{"formula": "WMoO6", "sg": "P-1", "xc": "HSE06 hybrid DFT", "calculated electronic band gap [eV]": 3.2}
{"formula": "Cd7Zn24AlPTe31", "sg": "Cm", "xc": "HSEsol", "calculated electronic band gap [eV]": 2.0}
{"formula": "Ru2GaP", "sg": "P21", "xc": "HSE06 hybrid DFT", "calculated electronic band gap [eV]": 0.4}
{"formula": "ScIn7O12", "sg": "R-3", "case": "start: r²SCAN", "xc": "GW (G₀W₀@r2SCAN)", "calculated electronic band gap [eV]": 3.4}
{"formula": "Ca21HgSn6Te28", "sg": "R-3", "xc": "r2SCAN meta-GGA", "calculated electronic band gap [eV]": 0.7}
{"formula": "Cu3Zr4N4S4", "sg": "R-3m", "xc": "HSE06 hybrid DFT", "calculated electronic band gap [eV]": 0.0}
{"formula": "V2RuPd", "sg": "P4/nmm", "xc": "r2SCAN meta-GGA", "calculated electronic band gap [eV]": 0.0}
{"formula": "CuBS2", "sg": "Pmc21", "xc": "r2SCAN meta-GGA", "calculated electronic band gap [eV]": 1.5, "measured": "CuBS2 (I-42d): band gap 3.61 eV (powder, UV-Vis diffuse reflectance)"}
{"formula": "HfTiSe3S", "sg": "Pm", "xc": "HSE06 hybrid DFT", "calculated electronic band gap [eV]": 0.6}
{"formula": "Sr6MgFe2WO14", "sg": "P4/n", "xc": "r2SCAN meta-GGA", "calculated electronic band gap [eV]": 0.0}
{"formula": "AgAl3As2Te2", "sg": "P-4m2", "xc": "r2SCAN+rVV10", "calculated electronic band gap [eV]": 1.1}
{"formula": "BiAsO3", "sg": "P-1", "xc": "HSE06 hybrid DFT", "calculated electronic band gap [eV]": 3.5}
{"formula": "CdZn2Ga4Ge3N10", "sg": "P21", "xc": "HSE06 hybrid DFT", "calculated electronic band gap [eV]": 2.7}
{"formula": "Cs2TiGeO5", "sg": "R3", "xc": "HSE06 hybrid DFT", "calculated electronic band gap [eV]": 5.4}
{"formula": "NaW5ReAsTe7", "sg": "P1", "xc": "r2SCAN meta-GGA", "calculated electronic band gap [eV]": 0.0}
{"formula": "WMoSe2S2", "sg": "P3m1", "xc": "HSE06 hybrid DFT", "calculated electronic band gap [eV]": 1.4, "measured": "WMoSe2S2 (alloy, P63/mmc): optical gap 1.74 eV (nanostructure, UV-Vis absorbance)"}
{"formula": "RbKMgSnS4", "sg": "I222", "xc": "r2SCAN meta-GGA", "calculated electronic band gap [eV]": 3.0}
{"formula": "NaLa2NS2", "sg": "P-3m1", "xc": "DD-r2SCANH with spin-orbit coupling", "calculated electronic band gap [eV]": 2.6}
{"formula": "Ti2GeO6", "sg": "I41/amd", "xc": "HSE06 hybrid DFT", "calculated electronic band gap [eV]": 3.9}
{"formula": "CsThSnP3", "sg": "Cmcm", "xc": "r2SCAN meta-GGA", "calculated electronic band gap [eV]": 0.8}
{"formula": "LiGdMgSiO4F2", "sg": "I41/acd", "xc": "HSE06 hybrid DFT", "calculated electronic band gap [eV]": 6.6}
{"formula": "Mg3(AsO4)2", "sg": "P21/c", "xc": "HSE06 hybrid DFT", "calculated electronic band gap [eV]": 6.0}
{"formula": "MnTa15O41", "sg": "C2", "xc": "HSE06 hybrid DFT", "calculated electronic band gap [eV]": 0.3}
{"formula": "BiMg6ScO9", "sg": "P21/m", "xc": "r2SCAN+U", "calculated electronic band gap [eV]": 2.6}
{"formula": "ZrTaN2", "sg": "P63/mmc", "xc": "r2SCAN meta-GGA", "calculated electronic band gap [eV]": 0.0}
{"formula": "HfZrOs2Ir2Al2", "sg": "P-4m2", "xc": "HSE06 hybrid DFT", "calculated electronic band gap [eV]": 1.0}
{"formula": "Al6F19", "sg": "P1", "xc": "an optimally tuned hybrid", "calculated electronic band gap [eV]": 11.4}
{"formula": "Cd2(C4H3O2N2)2(C2O4)·2H2O", "sg": "P21/c", "xc": "HSE06 hybrid DFT", "calculated electronic band gap [eV]": 4.4}
{"formula": "Ga2AlGe3As3O18", "sg": "P321", "xc": "G0W0 with spin-orbit coupling", "calculated electronic band gap [eV]": 3.3}
{"formula": "PdTa4Te4", "sg": "Pbam", "xc": "rev-vdW-DF2", "calculated electronic band gap [eV]": 0.0}
{"formula": "Cs11Be3Ge4F13", "sg": "R3", "xc": "HSE06 hybrid DFT", "calculated electronic band gap [eV]": 2.5}
{"formula": "La2Pt", "sg": "Pnma", "xc": "r2SCAN meta-GGA", "calculated electronic band gap [eV]": 0.0}